Computed values

* BaTaO3 [Pm-3m, No. 221], (111) in-plane biaxial strain of -1.5%: PET-OMAD-S (machine-learned potential) volume 13 Å³/atom
* Nb6AlP [Pm-3]: LDA volume 16 Å³/atom
* GaB3N2P2 [Amm2, No. 38], under 3 GPa: PET-OMat-S (machine-learned potential) volume 10 Å³/atom
* HgZnSe2 [P3m1], at 1 GPa: SevenNet-l3i5 (machine-learned potential) volume 27 Å³/atom
* NbSi4C5 [P3m1, No. 156]: GFN1-xTB (tight binding) volume 12 Å³/atom
* Co2ZrSnH6 [Amm2, No. 38]: PET-OMat-S (machine-learned potential) volume 9 Å³/atom
* Si5C [I-4m2], -2% uniaxial strain along [001]: optB88-vdW volume 17 Å³/atom
* ScAlO3 [R3c, No. 161], under uniaxial strain of -2.4% in the [0001] direction: rigid-ion Morse (force field) volume 10 Å³/atom [experiment: unstrained ScAlO3 (Pnma): volume = 9.30 Å³/atom (283 K, diffraction)]
* SiPb [I-4m2, No. 119]: PET-OMAD-S (machine-learned potential) volume 24 Å³/atom
* YNi2Al3 [P6/mmm, No. 191], (11-20) in-plane biaxial strain of -4.5%: PET-OMat-S (machine-learned potential) volume 15 Å³/atom
* HfTiN2 [P4/mmm, No. 123]: AM05 volume 10 Å³/atom
* beta-Ga2O3 [C2/m, No. 12]: GFN1-xTB (tight binding) volume 11 Å³/atom [experiment: volume = 10.44 Å³/atom (273 K, diffraction)]
* WTiO4 [Cmmm, No. 65], under uniaxial strain of +2.4% in the [010] direction: GGA-PBEsol volume 11 Å³/atom
* Ti3NbN4 [R-3m], +4.5% biaxial strain in the (0001) plane: GGA-PBEsol volume 10 Å³/atom
* Ti2SSe3 [P3m1, No. 156]: PBE+D3(BJ) volume 20 Å³/atom
* Al2PBi [R-3m, No. 166], (0001) in-plane biaxial strain of -2.4%: PET-MAD-S 1.6 (machine-learned potential) volume 20 Å³/atom
* tetragonal HfO2: SevenNet-l3i5 (machine-learned potential) volume 11 Å³/atom [experiment: HfO2 (P21/c): volume = 11.53 Å³/atom (diffraction)]
* TaWN2 [Pmm2, No. 25], (100) in-plane biaxial strain of +1.5%: PET-OMat-S (machine-learned potential) volume 11 Å³/atom
* B2 IrAl, under uniaxial strain of -1% in the [111] direction: MACE-MPA-0 (machine-learned potential) volume 14 Å³/atom
* Ni3AuAg2 [P-3m1, No. 164]: GGA-PBE volume 14 Å³/atom
* InP [P63/mmc, No. 194]: GFN1-xTB (tight binding) volume 21 Å³/atom [experiment: InP (F-43m): volume = 25.03 Å³/atom (diffraction)]
* BaHgO2 [R-3m, No. 166], under uniaxial strain of +1.6% in the [1-100] direction: LDA volume 22 Å³/atom [experiment: unstrained BaHgO2 (P6322): volume = 20.59 Å³/atom (diffraction)]
* calcite-type GaBO3: GGA-PBE volume 9 Å³/atom [experiment: volume = 8.53 Å³/atom (100 K, diffraction)]
* Zr4GeO10 [Immm]: r²SCAN volume 11 Å³/atom
* epsilon-Cu3Sn [Pmmn, No. 59], (001) in-plane biaxial strain of +1.2%: r²SCAN+rVV10 volume 14 Å³/atom [experiment: unstrained Cu3Sn (Pmmn): volume = 14.05 Å³/atom (diffraction)]
* CdO [Fm-3m], at 6 GPa: GGA-PBE volume 13 Å³/atom [experiment: CdO (Fm-3m) at ambient pressure: volume = 12.94 Å³/atom (diffraction)]
* WMoTe4 [P-6m2, No. 187], (0001) in-plane biaxial strain of +3%: LDA volume 25 Å³/atom
* Li2NbSe2 [P-4m2], P-4m2 order with 100% unlike pairs: rev-vdW-DF2 volume 21 Å³/atom
* RbAsF6 [R-3, No. 148]: LDA volume 14 Å³/atom
* LiPd2Mg [Fm-3m, No. 225]: rev-vdW-DF2 volume 15 Å³/atom
* TiTaO4 [P-4m2, No. 115], under 16 GPa: RPBE volume 10 Å³/atom
* Ba2SrTi3O9 [P3m1, No. 156], under uniaxial strain of +1% in the [1-100] direction: MACE-MPA-0+D3(BJ) (machine-learned potential) volume 13 Å³/atom